Simulation summary

Formula	Symmetry	Case	experiment	Method	Result
S<sub>2</sub>SeSn<sub>3</sub>	No. 15	-	-	SevenNet-0 (machine-learned potential)	mean atomic volume 26.2 Å³/atom
SiO2	P6222	+1% uniaxial strain along [11-20]	-	PET-OMAD-S (machine-learned potential)	energy relative to the unstrained structure 0.518 meV per atom; uniaxial stress (+ tensile, − compressive) 1.198 GPa
TiSn3S8	R-3m	+2.25% biaxial strain in the (0001) plane	-	HSE	calculated band-gap energy 1.33 eV
C<sub>2</sub>HfNb	No. 166	-	-	GGA-PBE	density of states within about 0.2 eV of the Fermi energy 0.324 states/eV per atom; mean magnitude of the group velocity on the Fermi surface 6.286 10⁵ m/s
CdHgMgSe<sub>3</sub>	No. 156	-	-	DFT-LDA	lowest optical phonon frequency at Γ (imaginary shown as negative) 23.36 1/cm
F<sub>4</sub>FeKNa	No. 107	uniaxial [001] strain of +2%	-	r²SCAN	maximum local spin moment 3.361 μB
3C-SiC	F-43m	+1.2% uniaxial strain along [001]	unstrained SiC (F-43m): volume = 10.35 Å³/atom (diffraction)	PET-OMat-S (machine-learned potential)	mean atomic volume 10.5 Å³/atom
CuF<sub>2</sub>	-	2D form	-	rSCAN	conduction band minimum below the vacuum level 6.47 eV
Ag<sub>6</sub>Cl<sub>8</sub>Mg	No. 225	-	-	PET-OMAD-S (machine-learned potential)	E<sub>form</sub> -0.72 eV/atom
Li4Sr	P63/mmc	-1.2% uniaxial strain along [0001]	-	PET-OMat-S (machine-learned potential)	energy relative to the unstrained structure 0.224 meV per atom; uniaxial stress (+ tensile, − compressive) -0.215 GPa
HfLaNO<sub>2</sub>	No. 51	P = 9 GPa	-	GGA-PBEsol	mean atomic volume 13.2 Å³/atom
Sr3ZrSn2O9	Cmmm	-	-	SCAN	direction-averaged hole mass m<sub>h</sub> (harmonic mean) 1.160 m₀